Calculated properties

At the mBJ level, Zr3Si3N8 (R3) shows a calculated smallest direct gap of 3.225 eV.
According to LAK, rhombohedral InNaO₂ (R3̄m) has a calculated smallest direct gap of 2.960 eV. As measured, it has a band gap of 3.9 eV (powder).
According to HSEsol, trigonal TiGeSi₂O₈ (P3m1) (at a pressure of 15 GPa) has a calculated smallest direct gap of 6.330 eV.
According to RPBE, rhombohedral ordered Cd₀.₅Zn₀.₅Te (R3m) has a calculated smallest direct gap of 0.941 eV.
At the HSE06@PBE level, hexagonal ReSr₃H₇ (P6₃/mmc) (under uniaxial strain of -1.5% in the [0001] direction) shows a calculated smallest direct gap of 1.849 eV.
At the PBE level, tetragonal Hf₃SrBa₂O₉ (P4/mmm) shows a calculated smallest direct gap of 3.839 eV.
According to PBE, zinc-blende AlAs (F-43m) (+1% biaxial strain in the (001) plane, other dimensions held) has a calculated smallest direct gap of 1.579 eV. In the lab, unstrained AlAs (F-43m) shows a smallest direct gap of 2.9 eV (300 K).
At the HSE06 level, rutile ZnF2 (P42/mnm) shows a calculated smallest direct gap of 6.067 eV. When it is measured, the band gap is 7.0 eV.
At the optB88-vdW level, monoclinic ordered SnS₀.₅Te₀.₂₅Se₀.₂₅ (Pm) ((001) biaxial strain, ε = -2.4%) (remark: doubtful) shows a calculated smallest direct gap of 0.769 eV.
According to HSE06, rutile SnO2 (P42/mnm) has a calculated smallest direct gap of 2.827 eV. When SnO2 (P42/mnm) is measured, the band gap is 3.7 eV (rutile).
According to HSE06@PBE, orthorhombic Sn₂SbS₂I₃ (Cmc2₁) has a calculated smallest direct gap of 1.280 eV. As measured, Sn2SbS2I3 (orthorhombic, Cmcm) has a band gap of 1.5 eV.
At the HSE06@PBE level, K2NiF4-type HfSr₂O₄ shows a calculated smallest direct gap of 5.546 eV.
According to GW (G0W0@PBE), 2H-WSe₂ (P6₃/mmc) (remark: doubtful) has a calculated smallest direct gap of 2.182 eV. When it is measured, the smallest direct gap is 1.71 eV (2H, 77 K, A exciton transition energy, exciton binding not added).
According to LDA, trigonal ordered Mg₀.₂₅Zn₀.₇₅O (P3m1) ((0001) biaxial strain, ε = +1%) has a calculated smallest direct gap of 1.164 eV. In the lab, Mg0.25Zn0.75O (alloy, wurtzite, P63mc) shows a band gap of 3.8 eV (film, 300 K, optical absorption).
According to LDA, trigonal CuSbPCl (P3m1) ((0001) biaxial strain, ε = -2.25%) has a calculated smallest direct gap of 0.686 eV.
According to HSE06@PBE, HfO2 (Pca21) has a calculated smallest direct gap of 6.581 eV. In experiments on HfO2 (monoclinic, P21/c), the smallest direct gap is 5.61 eV (powder, 300 K, diffuse reflectance).